When Zr2TeS [Pmc21] is calculated with DFT (PBEsol), the average volume per atom is 22 Å^3/atom. We ran rVV10 on Bi4SOSe2Cl4 [Cm, monoclinic] (+4.5% uniaxial strain along [001]) and found that its average volume per atom is 28 Å^3/atom. When B1 SrSe (-2.4% biaxial strain in the (001) plane) is calculated with PET-MAD-S 1.6 (machine-learned potential), the average volume per atom is 30 Å^3/atom. As measured, unstrained SrSe (Fm-3m) has a volume of 30.23 Å³/atom (diffraction). When Ca$_3$YLu$_2$Ir$_6$ [Cmmm, #65] is calculated with r2SCAN meta-GGA, the average volume per atom is 19 Å^3/atom. We ran MACE-MPA-0 (machine-learned potential) on B2 AuZn and found that its average volume per atom is 16 Å^3/atom. Experimentally, it has a volume of 16.23 Å³/atom (diffraction). We ran HISS+SOC on Sc3PtGa5 [P-62m] and found that its average volume per atom is 17 Å^3/atom. We ran HSE06 hybrid DFT on CaTi$_2$Pt$_2$ [I4/mmm, #139] and found that its average volume per atom is 20 Å^3/atom. We ran SevenNet-0 (machine-learned potential) on Cu$_3$Al$_3$SeS$_5$ [P31m, #157] and found that its average volume per atom is 19 Å^3/atom. We ran r2SCAN meta-GGA on Mg$_2$AgInSe$_4$ [I-42m, #121] (at 4 GPa) and found that its average volume per atom is 25 Å^3/atom. When Ba$_2$NiLi [R3m, #160] is calculated with DFT-LDA, the average volume per atom is 32 Å^3/atom. We ran HSE06 hybrid DFT on W$_2$Al$_3$ [P4/m, #83] and found that its average volume per atom is 15 Å^3/atom. When MgCd$_2$ZnSTe$_3$ [Amm2, #38] is calculated with DFT (PBEsol), the average volume per atom is 30 Å^3/atom.